Calculated properties

Within PBEsol, RbLi2Sb (rubidium lithium antimonide) [R-3m] is found to have a cell volume per atom of 29.1 Å^3/atom. ZrNi2Si2 [I4/mmm] (+0.75% uniaxial strain along [001]) was studied in r2SCAN+rVV10, where its cell volume per atom equals 13.5 Å^3/atom. Measurements on unstrained ZrNi2Si2 (I4/mmm) find a volume of 13.61 Å³/atom (diffraction). Within HSE06, the Ru-Ni compound RuNi [R-3m] is found to have a cell volume per atom of 12.0 Å^3/atom. LuO4Sb [C2/c] was studied in r2SCAN+D3(BJ)-ATM, where its cell volume per atom equals 11.9 Å^3/atom.